Calculated properties

[optB88-vdW] cubic perovskite CaZrO3, under 1.5 GPa pressure: theoretical smallest direct gap = 3.695 eV
[HSE06@PBE] Ca4 O1 P1 Sb1 (Cmcm), Amm2 ordered phase, 78% dissimilar pairs: theoretical band gap = 1.92 eV
[PBEsol] Ba2 O9 Sr1 Zr3 (P4/mmm): density = 5.947 g/cm³, mean distance to the nearest neighbour = 2.250 Å, lattice constant a = 4.172 Å, lattice constant c = 12.51 Å, mean distance from the Zr site to its 6 nearest neighbours = 2.086 Å
[PBEsol] c-BAs, under 4 GPa pressure: theoretical smallest direct gap = 3.296 eV; vs expt.: BAs (zinc blende, F-43m) at ambient pressure: smallest direct gap = 4.12 eV (300 K, spectroscopic ellipsometry)
[r2SCAN] Ta1 Ti1 (Pmmn) (remark: doubtful: it includes the strain energy of another functional's geometry): energy of formation = 0.11 eV/atom
[MACE-MPA-0 (machine-learned potential)] YTaO4 (P21): shear modulus (Hill average) = 76.65 GPa, Young's modulus (Hill average) = 197.8 GPa, Poisson's ratio (Hill average) = 0.290, longitudinal speed of sound in a polycrystal = 5.878 km/s, transverse speed of sound in a polycrystal = 3.194 km/s, elastic Debye temperature = 459.6 K; vs expt.: YTaO4 (P2/c): Young's modulus = 182 GPa (film, nanoindentation)
[GLLB-SC] 3C-SiC, -3% isotropic strain within the (111) plane: theoretical smallest direct gap = 5.315 eV; vs expt.: unstrained SiC (3C, F-43m): smallest direct gap = 5.8 eV (X5v-X1c critical point transition, assigned with band calculation, reflectivity)
[PBEsol] LiIr (P-6m2), +4.5% shear strain between [0001] and [11-20]: theoretical band gap = 0.00 eV